[r2SCAN+U+rVV10] CuMnCl₃ (space group No. 12): atomic volume = 20.9 Å³/atom
[r2SCAN+rVV10] Ta₁₂MoO₃₃ (space group No. 5), (201̄) facet (remark: may be polar): surface energy γ = 1.37 J/m^2
[r²SCAN] warwickite MgGaO(BO₃), gap: HSE06, wavelength: 589, thickness: 500: calculated Kane parameter Ep for the transition across the lowest direct bandgap = 1.15 eV
[r²SCAN] CuZr₄S₈ (space group No. 216): variation of reflectance R with polarisation at 633 nm = 0 points, average interband ε2 from 800 to 2500 nm = 1.1, average C_abs/V of a small sphere in water (λ = 700–1350 nm) = 2.13 μm² per μm³, average C_abs/V of a small sphere in water (λ = 400–700 nm) = 13.1 μm² per μm³
[r2SCAN's bands fitted to HSE06's (with spin-orbit coupling)] Bi₄CdSe₇ (space group No. 11), temperature: 900, bands: hse06, carriers: electrons, doping: 19: HSE06+SOC band gap of the bands used = 0.62 eV
[r²SCAN] Dy₆Ni₂Pb (space group No. 71): average interband ε2 from 800 to 2500 nm = 37.9, average C_abs/V of a small sphere in water (λ = 700–1350 nm) = 5.6 μm² per μm³, average C_abs/V of a small sphere in water (λ = 400–700 nm) = 17.0 μm² per μm³
[r2SCAN+rVV10] CdC₂O₄ (space group No. 14): atomic volume = 11.4 Å³/atom; vs measured: volume 11.66 Å³/atom (293 K, diffraction)
[HSE] NaV2O4 (space group Pmmn): calculated band gap = 1.75 eV
[r²SCAN] K₂S₃ (space group No. 36): maximum directional lattice thermal conductivity at 300 K from the Boltzmann transport equation with r2SCAN = 1.00 W m-1 K-1
[r²SCAN] thortveitite-type Sc₂Si₂O₇: incompressibility = 173 GPa
[r²SCAN] La2CdO4 (space group Fd-3m): formation enthalpy = -2.79 eV/atom
[r2SCAN+U with the gap of HSE06, with independent particles] perovskite GdMnO₃: thin-film extinction coefficient (k) at λ = 193 nm = 0.80, thin-film refractive index (n) at λ = 193 nm = 2.55
[r2SCAN+rVV10] NaAsS₂ (space group No. 14): atomic volume = 22.7 Å³/atom; vs measured: volume 23.00 Å³/atom (diffraction)
[HSE] Bi₃Mo₂AsO₁₂ (space group No. 1): calculated minimum direct band gap = 3.38 eV
[strained cells' levels (r2SCAN, without spin-orbit coupling)] Cu₂GaAlSe₄ (space group No. 82): hole deformation potential = 1.4 eV
[r²SCAN] MgHf₄N₅ (space group No. 87), (001) facet: surface energy γ = 1.68 J/m^2